Computed values

When LiRhO2 (R-3m) is measured, a = 3.018, c = 14.2 Å (powder). layered LiRhO2 [R-3m] was studied in DFT-PBEsol, where its a equals 3.050 Å, its length of lattice vector c equals 13.91 Å, its theoretical density equals 6.304 g/cm³, its mean NN distance equals 2.082 Å, its shortest Rh–neighbor distance in the first coordination shell equals 2.053 Å and its distance from rhodium to the furthest atom in its first coordination sphere equals 2.053 Å.

When unstrained TiAl (phase not stated) is measured, the resistivity is 48.5 μΩ cm (fused sample). gamma-TiAl [P4/mmm] (-1% uniaxial strain along [110]) was studied in DFT-PBEsol, where its resistivity ρ at 300 K equals 20.1 uOhm cm.

Experiment gives AgBr (Fm-3m) a volume of 24.04 Å³/atom (diffraction). rock-salt AgBr [Fm-3m] was studied in PET-OMAD-S (machine-learned potential), where its V/N equals 22.9 A^3/atom.

Within DFT-r2SCAN, MoTaW2 [P4/mmm] (remark: without LO-TO splitting) is found to have an ω_max(Γ) of 234 cm^-1.

Within PET-MAD-S 1.6 (machine-learned potential), Ta2WCN2 [P3m1] is found to have an E_f of -0.87 eV/atom.

Within DFT (LDA), GaPt [P213] is found to have a V/N of 14.4 A^3/atom.

Within rev-vdW-DF2, NiB [Cmcm] (+1% biaxial strain in the (001) plane) is found to have a near-Fermi-level density of states (DOS, window half-width ≈ 0.2 eV) of 0.303 states/eV per atom, a mean Fermi velocity ⟨v_F⟩ of 4.364 10⁵ m/s, a strain energy of 2.096 meV atom⁻¹ and an avg. in-plane stress (+ = tension) of 4.243 GPa.

Within DFT-PBE, Ti2CuAl [I4/mmm] is found to have a near-Fermi-level density of states (DOS, window half-width ≈ 0.2 eV) of 1.166 states/eV per atom and a mean Fermi velocity ⟨v_F⟩ of 3.211 10⁵ m/s.